First-principles data

Crystal	Space group	Case	measured	Theory	Mean atomic volume [A^3/atom]
ZrMn4P2	Cmmm	-	-	DFT-r2SCAN	13
SiB3O6	C2	-	-	DFT-PBE	29
LiSrAs	P63/mmc	-	LiSrAs (Pnma): volume 23.13 Å³/atom (295 K, diffraction)	DFT-r2SCAN	24
BaPa2O6	P4/mmm	-	-	DFT-r2SCAN	18
infinite-layer CaCuO2	-	-	-	DFT-HSE06	12
Ag2MoCl4	P4/mcc	-	-	r2SCAN+U+rVV10	24
Mn2PdPt	I4/mmm	-	-	DFT-r2SCAN	15
Si15H4	F-43m	-	-	DFT-PBE	18
KBaYWO6	F-43m	-	-	DFT-r2SCAN	14
Y2SeS2	Immm	-	-	DFT-r2SCAN	28
TmMg3TlPb3	R-3m	-	-	DFT-r2SCAN	26
CsLi4GaO4	C2221	-	-	DFT-PBE	13
Ti2MoB6	P6/mmm	-	-	DFT-r2SCAN	9
Na2Ca2O3	I41md	-	-	DFT-PBE	17
iodosyl trifluoride	Cm	-	-	DFT-r2SCAN	16
Y2BeB2O7	P-421m	-	-	DFT-HSE06	10
Cs2VAsO5	Pma2	-	-	DFT-r2SCAN	21
Rh3Sn	I4/mmm	-	-	DFT-r2SCAN	15
TiCrAl6	P4/mmm	-	-	DFT-r2SCAN	15
Cu4VCl7	F-43m	-	-	r2SCAN+U	23
Zr2Tl3C	P63/mmc	nonmagnetic calculation	-	DFT-r2SCAN	22
sodium chloride	-	-	volume 22.19 Å³/atom (diffraction)	DFT (LDA)	20
Ti5Te4	I4/m	-	volume 21.65 Å³/atom (diffraction)	DFT-PBEsol	21
LaZnNS	P63mc	-	-	DFT-HSE06	19
LaYOs4Si4	P4/nmm	-	-	DFT-r2SCAN	17
(N4H4)(Cl2)2	P-1	-	-	r2SCAN+rVV10	14
CoMn2MoO6	R3	-	-	r2SCAN+U	11
lithium carbonate	P42mc	-	Li2CO3 (C2/c): volume 9.74 Å³/atom (diffraction)	DFT-HSE06	11
tetragonal perovskite potassium niobate	-	-	volume 12.98 Å³/atom (diffraction)	r2SCAN+rVV10	13
CaH(NH2)	P21/c	-	-	DFT-r2SCAN	12
Rb3NCl6	Immm	-	-	DFT-r2SCAN	33
YZnPO	R-3m	-	-	r2SCAN+rVV10	16